Simulation summary

| Crystal | Space group | Case | Method | Remark | Result | experiment |
|---|---|---|---|---|---|---|
| tungsten molybdenum selenide WMo$_3$Se$_8$ | #187 | neutral Se vacancy (site 4 of 4), 48-atom simulation cell, with respect to the elemental phases | rev-vdW-DF2 | doubtful: it includes the strain energy of another functional's geometry | formation energy 2.9 eV | - |
| Hf$_5$GeN$_8$ | #166 | - | vdW-DF-C09 | - | mean electron effective mass 0.25 m_e | - |
| Li2Mg4CoAu | R-3m | (11-20) surface, 11.3 Å film | r2SCAN | - | surface energy 1.0 J/m2 | - |
| niobium vanadium nitride Nb$_5$VN$_3$ | #8 | - | PBE | - | formation energy -0.9 eV/atom | - |
| beta-GaSe | P63/mmc | sheet, 4 layers | PBE+D3(BJ) | - | mean distance to the nearest neighbour 2.460 Å; height between the outermost atoms 28.73 Å; mean spacing of the layers 7.977 Å | - |
| hafnium titanium nitride HfTiN$_2$ | #156 | O substituting for N (site 4 of 6), 16.7% O-doped | PBEsol | - | lattice constant a 3.090 Å; lattice constant c 15.11 Å; mean distance from the doped site to its 6 nearest neighbours 2.245 Å; change in volume per atom 0.297 % | - |
| BiSbTe$_3$ | - | Pb substituting for Sb in a sheet, 25% Pb-doped, at an in-plane biaxial strain of +3% | HSE06 | - | calculated widest gap near the Fermi level 0.766 eV; calculated gap between filled and empty levels 0.000 eV | - |
| hafnium titanium silicide HfTiSi$_2$ | #31 | (100) slab, slab thickness = 3.7 Å | PBE | - | surface energy 1.9 J/m2 | - |
| silica | #70 | neutral Si vacancy, supercell of 36 atoms | PBEsol | - | mean outward shift of the defect site's first shell of neighbours -0.083 Å; largest shift of a host atom 0.604 Å | - |
| Al$_3$NPSb | #8 | - | r2SCAN | - | volume 19 Å³/atom | - |
| CuInO2 | P3m1 | (11-20) surface, 5.2 Å film | PBEsol | - | density of states within about 0.2 eV of the Fermi level 0.601 states/eV per atom | - |
| CaFCl | P63/mmc | Sc substituting for Ca, 1 in 8 | PBEsol | - | net spin moment of the cell 0.998 μB; largest spin moment on one atom 0.687 μB | - |
| GaAlN2 | P3m1 | Pb substituting for Ga (site 1 of 2), 25% Pb | PBE0 | doubtful: the moment doesn't fit the electron count, so bands are partly filled on this k-mesh | net spin moment of the cell 0.520 μB; largest spin moment on one atom 0.192 μB | - |
| MoSSe | Pm | sheet, 2 layers | LDA | - | calculated band gap 0.9 eV | MoSSe (Janus 1H monolayer, P3m1): optical gap 1.75 eV (monolayer, 77 K, photoluminescence) |
| SbBN$_2$ | #164 | - | SCAN | - | calculated widest gap near the Fermi level 1.637 eV; calculated gap between filled and empty levels 1.637 eV | - |
| MgZnO2 | Cmmm | - | r2SCAN | - | formation energy -2.2 eV/atom | - |